| compound | space group | system | method | remark | result | observed |
|---|---|---|---|---|---|---|
| Ni₄GeSi₃ | Cmc2₁ | fixed Pt₄GeSi₃ cell | GGA-PBEsol | - | density of states within about 0.4 eV of the Fermi level 0.405 states/eV per atom | - |
| magnesium cadmium zinc oxide (MgCd₃Zn₄O₈) | P3m1 | - | GGA-PBE | - | energy of formation -1.38 eV per atom | - |
| NaI | Pm-3m | - | PET-OMat-S (machine-learned potential) | - | volume 33.6 Å³ per atom | NaI (Fm-3m): volume = 33.90 Å³/atom (diffraction) |
| Li₈Se₃O | Pm-3m | - | RPBE | - | lowest optical phonon at the zone centre (negative if imaginary) -140.4 cm⁻¹ | - |
| cubic zinc monosulfide | - | - | r²SCAN+D3(BJ) | - | volume 19.1 Å³ per atom | volume = 19.78 Å³/atom (diffraction) |
| Na2YTe2F | Cmmm | - | r²SCAN | doubtful: it includes the strain energy of another functional's geometry | energy of formation -1.90 eV per atom | - |
| potassium vanadium oxide (KVO₂) | P4/mmm | - | SCAN | - | computed band gap 0.00 eV | - |
| yttrium bismuth indium oxide (YBiIn₂O₆) | P-3m1 | +3% biaxial strain parallel to (0001) | GGA-PBEsol | - | volume 14.9 Å³ per atom | - |
| Fe-Co-Ag compound Fe₂Co₃Ag₃ | P4mm | uniaxially strained by +1.5% along [001] | EAM (force field) | - | volume 13.7 Å³ per atom | - |
| argentic oxide | P4₂/mmc | -0.75% biaxial strain parallel to (001) | GGA-PBEsol | - | density of states within about 0.2 eV of the Fermi level 0.449 states/eV per atom; mean Fermi velocity 3.549 10⁵ m/s; energy relative to the unstrained cell 0.668 meV/atom; mean in-plane stress, positive in tension -0.786 GPa | - |
| silver copper gallium selenide (AgCuGa₂Se₄) | I-4 | - | HSE | - | computed smallest direct gap 1.251 eV | - |
| NbWReS6 | - | sheet | GLLB-SC | - | mean electron mass 1.05 electron masses | - |